crystal  space group  case  method  remark  result  experiment
TeSe  P4/mmm, #123  -2.25% uniaxial strain along [110], other dimensions held  LAK  -  density of states within about 0.2 eV of the Fermi level 0.542 states/eV per atom; mean Fermi velocity 14.02 10⁵ m/s  -
Pt4CuAl10  I4/mmm, #139  -1.2% uniaxial strain along [110]  SevenNet-l3i5 (machine-learned potential)  -  energy relative to the unstrained cell 0.252 meV/atom; uniaxial stress, positive in tension -0.393 GPa  -
GeSSe  -  two-dimensional crystal, -1.5% biaxial strain in its plane  MACE-MPA-0 (machine-learned potential)  without LO-TO splitting  highest zone-center phonon 314 cm-1  -
ordered AgGa0.5Al0.5S2  Fmm2, #42  -  optB88-vdW  doubtful: it includes the strain energy of another functional's geometry  energy relative to the I-4 order 32.84 meV/atom  -
B2 MgAg  Pm-3m  -  PBE  -  formation energy -0.2 eV/atom  formation enthalpy = -36.9 kJ/mol, or -0.191 eV per atom (at 273 K, by solution calorimetry)
ordered ZnSe0.5S0.5  P3m1, #156  P3m1 order with 12% unlike pairs  HSE06@PBE  -  calculated band gap 2.5 eV  -
SnPtS4  C2/m, #12  -2% biaxial strain in the (100) plane  PBE+D3(BJ)  -  lattice constant a 12.68 Å; lattice constant b 3.542 Å; lattice constant c 6.131 Å; density 6.069 g/cm³; mean distance to the nearest neighbour 2.416 Å; shortest distance from S to its first shell of neighbours 2.387 Å  -
TiCoCu2  P4mm, #99  at 3 GPa  PBEsol  -  density of states at the Fermi level 0.462 states/eV per atom  -
KSnO3  P4mm, #99  +5.4% shear strain between [100] and [001]  r²SCAN  -  density of states within about 0.2 eV of the Fermi level 0.992 states/eV per atom; energy relative to the unstrained cell 3.819 meV/atom; shear stress 1.370 GPa  -
Au2ZnSiSe4  I-4  -  PBEsol  -  volume 23 Å³/atom  -
CuPt-ordered Ga0.5Al0.5As  -  -1.5% uniaxial strain along [0001]  CHGNet 0.3.0 (machine-learned potential)  without LO-TO splitting  highest zone-center phonon 187 cm-1  -
BeS2  Cccm, #66  +1.5% biaxial strain in the (001) plane  PBEsol  -  longest distance from S to its first shell of neighbours 2.114 Å; strain normal to the (001) plane -1.029 %  -
Al8P2As3Sb3  P3m1  +1.2% uniaxial strain along [0001]  PET-MAD-S 1.6 (machine-learned potential)  -  energy relative to the unstrained cell 1.328 meV/atom; uniaxial stress, positive in tension 1.456 GPa  -
ZrTaGe2  R-3m  -  vdW-DF-cx  doubtful: it includes the strain energy of another functional's geometry  formation energy -0.4 eV/atom  -
Li2Pd3SSe8  R-3m, #166  -  PBE  -  density of states within about 0.4 eV of the Fermi level 0.457 states/eV per atom  -
Sn2MgSe3  P4/nmm, #129  -  revTPSS  doubtful: it includes the strain energy of another functional's geometry  formation energy -0.6 eV/atom  -